formula; symmetry; system; functional; remark; result; observed
Al2Te5; I4/m; -; r2SCAN meta-GGA; -; "lowest optical phonon at the zone centre (negative if imaginary) 72.71 cm⁻¹; mean lattice thermal conductivity at 300 K 2.808 W/(m K); lattice thermal conductivity across the c axis at 300 K 2.325 W/(m K); lattice thermal conductivity along the c axis at 300 K 3.775 W/(m K); mean lattice thermal conductivity at 300 K with a single isotope of each element 2.858 W/(m K)"; -
YPd4Ag; F-43m; -; DFT (PBEsol); -; "lowest optical phonon at the zone centre (negative if imaginary) 59.70 cm⁻¹; electron-phonon coupling constant λ 0.383; electrons' mean free path at 300 K 5.478 nm"; -
Mn2CoAl; F-43m; -1% uniaxial strain along [001]; r2SCAN meta-GGA; -; lowest optical phonon at the zone centre (negative if imaginary) 171.2 cm⁻¹; -
Pb2AlNbO6; I4/m; -; optPBE-vdW; -; lowest optical phonon at the zone centre (negative if imaginary) 44.22 cm⁻¹; -
half-Heusler niobium iron antimonide; -; -; r2SCAN meta-GGA; -; "lowest optical phonon at the zone centre (negative if imaginary) 209.2 cm⁻¹; mean lattice thermal conductivity at 300 K 30.43 W/(m K); mean lattice thermal conductivity at 300 K with a single isotope of each element 30.75 W/(m K)"; thermal conductivity 17 W/(m K) (polycrystal, 295 K)
LuRhF6; R-3; -; DFT (PBEsol); -; "lowest optical phonon at the zone centre (negative if imaginary) 97.64 cm⁻¹; mean electronic relative permittivity 2.781; long-wavelength refractive index (mean over directions) 1.668"; -
Mg3CdS3Se; Cm; -; r2SCAN meta-GGA; -; lowest optical phonon at the zone centre (negative if imaginary) 58.87 cm⁻¹; -
CaHgBr2; R-3m; -; DFT-LDA; -; "lowest optical phonon at the zone centre (negative if imaginary) 24.10 cm⁻¹; mean electronic relative permittivity 4.135; long-wavelength refractive index (mean over directions) 2.034; birefringence (extraordinary less ordinary index) 0.002"; -
ScPtAgIn; F-43m; -; MACE-MPA-0 (machine-learned potential); -; lowest optical phonon at the zone centre (negative if imaginary) 60.24 cm⁻¹; -
InSiTe3; P-31m; +2.4% biaxial strain in the (0001) plane, other dimensions held; MACE-MPA-0+D3(BJ) (machine-learned potential); -; lowest optical phonon at the zone centre (negative if imaginary) 37.03 cm⁻¹; -
TiAg; Pmma; biaxially strained by -2.4% in the (010) plane; r2SCAN meta-GGA; -; lowest optical phonon at the zone centre (negative if imaginary) 94.03 cm⁻¹; -
MoC; Cmcm; at 12 GPa; PET-OMAD-S (machine-learned potential); -; lowest optical phonon at the zone centre (negative if imaginary) 89.21 cm⁻¹; -
RbLiMg3O4; Cm; -; r2SCAN meta-GGA; -; lowest optical phonon at the zone centre (negative if imaginary) 102.7 cm⁻¹; -
NiAu3; P4/mmm; -4.5% biaxial strain parallel to (001), zero out-of-plane strain; DFT (PBEsol); -; lowest optical phonon at the zone centre (negative if imaginary) 89.95 cm⁻¹; -
bismuth oxysulphide; P-3m1; biaxially strained by +2% in the (0001) plane; PET-OMat-S (machine-learned potential); -; lowest optical phonon at the zone centre (negative if imaginary) 59.27 cm⁻¹; -
pyrite-type silicon(IV) oxide; -; under 6 GPa; BKS (force field); -; lowest optical phonon at the zone centre (negative if imaginary) 306.7 cm⁻¹; -
TiMoTaSe6; P3m1; -; r2SCAN+rVV10; -; lowest optical phonon at the zone centre (negative if imaginary) 21.31 cm⁻¹; -
LaAg2Al2; I4/mmm; under 6 GPa; DFT-LDA; -; lowest optical phonon at the zone centre (negative if imaginary) 72.21 cm⁻¹; -
MgTa2O6; P42/mnm; -0.8% uniaxial strain along [110]; DFT (PBEsol); -; lowest optical phonon at the zone centre (negative if imaginary) 25.25 cm⁻¹; -
LiIrTe2; P-3m1; +6.75% shear strain between [11-20] and [1-100]; BLYP; -; lowest optical phonon at the zone centre (negative if imaginary) 120.3 cm⁻¹; -
TiCoAg; I4mm; -; HSE12s; doubtful: differences from other cells or methods may come from unequal k-meshes, smearings or other settings; lowest optical phonon at the zone centre (negative if imaginary) 154.0 cm⁻¹; -
InGaAl4N3P3; Cm; +3% axial strain in the [100] direction; SevenNet-l3i5 (machine-learned potential); -; lowest optical phonon at the zone centre (negative if imaginary) 76.55 cm⁻¹; -
SnPbGe2Te6; P312; biaxially strained by -1% in the (0001) plane; r2SCAN+rVV10; -; lowest optical phonon at the zone centre (negative if imaginary) 26.68 cm⁻¹; -
Mn6InGaC2; Fm-3m; +2% uniaxial strain along [001]; DFT (PBEsol); -; lowest optical phonon at the zone centre (negative if imaginary) 100.5 cm⁻¹; -